Simulation summary

- CoNiInSb (Pmma): vdW-DF-cx volume 17 Å³ per atom
- As$_{5}$Ga$_{6}$P (C2, monoclinic): r2SCAN volume 22 Å³ per atom
- AuBaRhSr$_{3}$ (Pmm2, orthorhombic): r2SCAN volume 36 Å³ per atom
- MnZr$_{4}$ (I4/m, tetragonal): PBEsol volume 20 Å³ per atom
- Zn2Si2P3Sb (C2): r²SCAN+rVV10 volume 21 Å³ per atom
- Li4NpO5 (I4/m): PBEsol volume 10 Å³ per atom
- barium aluminum oxide (C2, monoclinic): SevenNet-0+D3(BJ) (machine-learned potential) volume 15 Å³ per atom; vs measured: BaAl2O4 (P6322): volume 14.88 Å³/atom (diffraction)
- Hf6C3O2 (C2/m): HSE12s volume 13 Å³ per atom
- Cd$_{4}$Po$_{2}$SSe (I$\bar{4}$, tetragonal): r²SCAN-L volume 33 Å³ per atom
- Mo$_{4}$NiPt$_{2}$Ru (Amm2, orthorhombic): PET-OMat-S (machine-learned potential) volume 15 Å³ per atom
- PbSnSSe (R3m): r2SCAN volume 27 Å³ per atom
- Co$_{4}$MgY (F$\bar{4}$3m, cubic): r²SCAN-L volume 14 Å³ per atom
- GeNi$_{4}$Si$_{5}$Sn$_{2}$Sr$_{4}$ (Cm, monoclinic): PBEsol volume 19 Å³ per atom
- ordered Zr$_{0.75}$Ti$_{0.25}$O$_{2}$ (Immm, orthorhombic): MACE-MPA-0 (machine-learned potential) volume 13 Å³ per atom
- Li3Ag2Cu (Amm2): r2SCAN volume 15 Å³ per atom
- Fe$_{4}$P$_{2}$Sc (P4$_{2}$/mnm, tetragonal): PBEsol volume 12 Å³ per atom
- discandium trisulfide (Fddd, orthorhombic): GAM volume 22 Å³ per atom
- BaGa$_{2}$In$_{2}$Mg (P$\bar{3}$m1, trigonal): PBEsol volume 25 Å³ per atom
- Hf3In4 (P4/mbm): PET-OMAD-S (machine-learned potential) volume 23 Å³ per atom
- AuIn2 (I4/mcm): HSE06 volume 22 Å³ per atom; vs measured: AuIn2 (Fm-3m): volume 22.91 Å³/atom (diffraction)
- Au$_{2}$NiSc$_{3}$ (P$\bar{3}$m1, trigonal): PBEsol volume 18 Å³ per atom
- Ca$_{2}$InZn$_{3}$ (Cm, monoclinic): r2SCAN volume 22 Å³ per atom
- N$_{8}$Ti$_{3}$VZr$_{2}$ (Cm, monoclinic): HSE06 volume 10 Å³ per atom
- ordered Hg$_{0.25}$Zn$_{0.75}$Se (P3m1, trigonal): PBEsol volume 24 Å³ per atom